{"formula": "Bi15Mg32SbO72", "sg": "P3", "xc": "DFT-r2SCAN", "formation enthalpy [eV per atom]": -2.1}
{"formula": "B2 HfCo", "case": "(110) face", "xc": "DFT-r2SCAN", "remark": "on (110), with the saddle 0.68 eV below the gas", "DFT-r2SCAN reaction barrier for H₂O dissociation starting from the free molecule and clean surface [eV]": 0.00}
{"formula": "Sc3Zr2Sb3", "sg": "P63/mcm", "case": "(10-10) surface", "xc": "RPBE", "RPBE-calculated oxygen adsorption energy ΔE_O* [eV]": -3.16}
{"formula": "SrBiVO5", "sg": "P-1", "xc": "r²SCAN+U", "magnetization M [μB/atom]": 0.0}
{"formula": "monoclinic Ag₂ZnSiSe₃S", "sg": "Cm", "xc": "DFT-r2SCAN", "B_0 [GPa]": 60}
{"formula": "triclinic KLiS₂O₇", "sg": "P-1", "xc": "DFT-r2SCAN", "self-trapped hole (STH) level above E_v [eV]": 2.54, "self-trapping energy for holes [eV]": 1.009}
{"formula": "monoclinic Co₃Pd₄", "sg": "C2/m", "xc": "DFT-r2SCAN", "remark": "63% if the elements aren't told apart", "fractional area of the dominant set of symmetry-equivalent faces on the Wulff polyhedron [%]": 36}
{"formula": "La2ScSi2", "sg": "P4/mbm", "case": "(301) surface", "xc": "r²SCAN+rVV10", "surface energy [J m⁻²]": 1.3}
{"formula": "tetragonal AgAu₅Al", "sg": "P4/mmm", "case": "(111) face", "xc": "DFT-r2SCAN", "surface energy [J m⁻²]": 0.9}
{"formula": "ScRhAl5", "sg": "P4/mmm", "xc": "MS2", "magnetization M [μB/atom]": 0.0}
{"formula": "Mn2CoB2", "sg": "Cmmm", "xc": "r²SCAN+rVV10", "maximum on-site magnetic moment [μ_B]": 2.69, "volume magnetization μ_0M [T]": 1.77, "abs(P(E_F)) [%]": 52, "energy of the lowest non-ferromagnetic order relative to the ferromagnetic state [meV per magnetic atom]": 52}
{"formula": "orthorhombic aluminium arsenite", "sg": "Pnma", "xc": "rev-vdW-DF2", "calculated direct band gap [eV]": 3.55}
{"formula": "cubic ScZr₃N", "sg": "Pm-3m", "case": "Hᵢ defect", "xc": "DFT-r2SCAN", "single-atom hydrogen binding energy in the host [eV]": 0.71, "volume change on inserting one H atom [Å^3]": 0.6, "total magnetic moment of the cell with one extra H atom relative to the pristine cell [μ_B]": 0.00}
{"formula": "orthorhombic Cu₃VTe₂Se₂", "sg": "Cmm2", "case": "(001) face", "xc": "r²SCAN+rVV10", "surface energy [J m⁻²]": 0.6}
{"formula": "rock-salt zirconium monoarsenide", "case": "(100) face", "xc": "DFT-r2SCAN", "electron work function [eV]": 3.8}
{"formula": "cubic V₂Ni₂₁B₆", "sg": "Fm-3m", "case": "(311) face, nonmagnetic calculation", "xc": "DFT-r2SCAN", "electron work function [eV]": 4.9}
{"formula": "trigonal ScPt₂In₂", "sg": "P-3m1", "xc": "DFT-PBEsol", "magnetization M [μB/atom]": 0.0}
{"formula": "orthorhombic Mg₂CdZn₂S₅", "sg": "Cmc2₁", "xc": "DFT-r2SCAN", "B_0 [GPa]": 66}
{"formula": "tetragonal Cs₄ZrTe₄", "sg": "P4₂/nmc", "xc": "DFT-HSE06", "calculated E_gap [eV]": 3.0}
{"formula": "rhombohedral ZnIn₂GeO₆", "sg": "R3", "xc": "an optimally tuned hybrid with spin-orbit coupling", "calculated E_gap [eV]": 3.8}
{"formula": "tetragonal Co₆AlGe", "sg": "P4/mmm", "xc": "DFT-r2SCAN", "magnetization M [μB/atom]": 1.1}
{"formula": "tetragonal LiSrAgSiS₄", "sg": "I-4", "case": "(101) face", "xc": "DFT-r2SCAN", "surface energy [J m⁻²]": 0.6}
{"formula": "Ti₂GeC MAX phase", "sg": "P6₃/mmc", "case": "(10-10) face", "xc": "the study of adsorption in HSE06 (starting from r²SCAN's structures)", "H adsorption energy (HSE06) [eV]": 0.049}
{"formula": "Sc3Al5O12", "sg": "Ia-3d", "case": "(110) surface", "xc": "the study of adsorption in HSE06 (starting from r²SCAN's structures)", "F adsorption energy (HSE06) [eV]": -0.73}
{"formula": "rhombohedral C3A", "sg": "R-3", "xc": "a hybrid's calculation of manganese's light (HSE06 ΔSCF on r²SCAN+U's structure, scaled to measurement)", "E_em(Mn²⁺) [eV]": 1.72}
{"formula": "β-cadmium diphosphide", "case": "Vac_Cd defect", "xc": "the study of a defect (r²SCAN, against HSE06's band edges)", "ΔH_f of the defect at E_F = E_VBM + E_g/2 in its most favorable growth limit [eV]": 1.74}
{"formula": "TiTa2C3", "sg": "Immm", "case": "(103) surface", "xc": "PET-MAD", "ΔE_ads of undissociated H₂O (relaxed and computed with an ML potential) [eV]": -0.71}
{"formula": "monoclinic KLiTiO₃", "sg": "C2/c", "xc": "DFT-r2SCAN", "formation enthalpy [eV per atom]": -2.8}
{"formula": "orthorhombic Ba₄PdTaO₈", "sg": "Cmmm", "xc": "DFT-HSE06", "calculated E_gap [eV]": 2.4}
{"formula": "monoclinic Lu₂GeO₅", "sg": "C2/c", "xc": "G0W0@r²SCAN", "calculated G₀W₀ gap [eV]": 6.36}
{"formula": "Hf5MnRu4", "sg": "P4/mmm", "xc": "DFT-r2SCAN", "mass density [g/cm3]": 13.53, "E_compound − E_competing phases [meV per atom]": 28, "cohesive energy per atom [eV per atom]": 6.71, "D(E_F) [per eV per atom]": 0.31}
{"formula": "monoclinic AgAuTe", "sg": "C2/m", "case": "(20-1) face", "xc": "DFT-r2SCAN", "surface energy [J m⁻²]": 0.3}